Calculated properties

compound & symmetry & system & lab value & functional & remark & result \\
\hline
CuAg$_3$Cl$_2$Br$_2$ & R$\bar{3}$m, No. 166 & - & - & r2SCAN+D3(BJ) & - & CBM effective mass 0.25 m₀ \\
rutile cupric fluoride & P4$_2$/mnm, No. 136 & under biaxial strain of +2.4% in the (001) plane, other dimensions fixed & - & DFT-PBEsol & - & magnetization M 0.33 μB/atom \\
Nb$_2$Zr$_4$C$_3$N$_3$ & P$\bar{3}$m1, No. 164 & P$\bar{3}$m1 site ordering, fraction of unlike pairs = 33% & - & revPBE & doubtful: it includes the strain energy of another functional's geometry & formation energy -1.13 eV atom⁻¹ \\
GaInSc$_2$O$_6$ & R3, No. 146 & -1.5% uniaxial strain parallel to [11$\bar{2}$0] & - & DFT-PBE & - & mean transverse strain ε$_{trans}$ 0.521 % \\
AlP$_2$N$_3$ & P3m1, No. 156 & - & - & r2SCAN+D3(BJ) & - & D(E) averaged from about 0.4 eV below to about 0.4 eV above E$_F$ 0.122 states/eV per atom \\
ordered Hf$_{0.2}$Ti$_{0.8}$N & Immm, No. 71 & 4 GPa & - & GFN1-xTB (tight binding) & - & volume per atom 9.2 A^3/atom \\
NiPt$_2$CoGe$_4$ & Pm, No. 6 & - & - & PET-OMat-S (machine-learned potential) & - & formation energy -0.37 eV atom⁻¹ \\
ordered CdSe$_{0.5}$Te$_{0.5}$ & P3m1, No. 156 & (0001) in-plane biaxial strain of +1.5% & - & SevenNet-l3i5 (machine-learned potential) & - & softest optical mode frequency at q = 0 (negative if unstable) 30.78 1/cm \\
Ti3Ta3C4N2 & P4mm & - & - & PET-OMat-S (machine-learned potential) & without LO-TO splitting & highest Γ-point phonon frequency 677 1/cm \\
Al$_2$GaN$_2$P & P2$_1$, No. 4 & +2% uniaxial strain parallel to [100] & - & HSE06@PBE & - & calculated direct band gap 3.533 eV \\
tetragonal tungstic oxide & P4/ncc, No. 130 & - & WO3 (P21/c): band gap = 2.7 eV & PBE0@PBE & - & calculated energy gap 3.37 eV \\
tetragonal germanium oxide & - & - & band gap = 4.68 eV (rutile, 10 K, optical absorption) & DFT-PBE & - & calculated energy gap 1.24 eV \\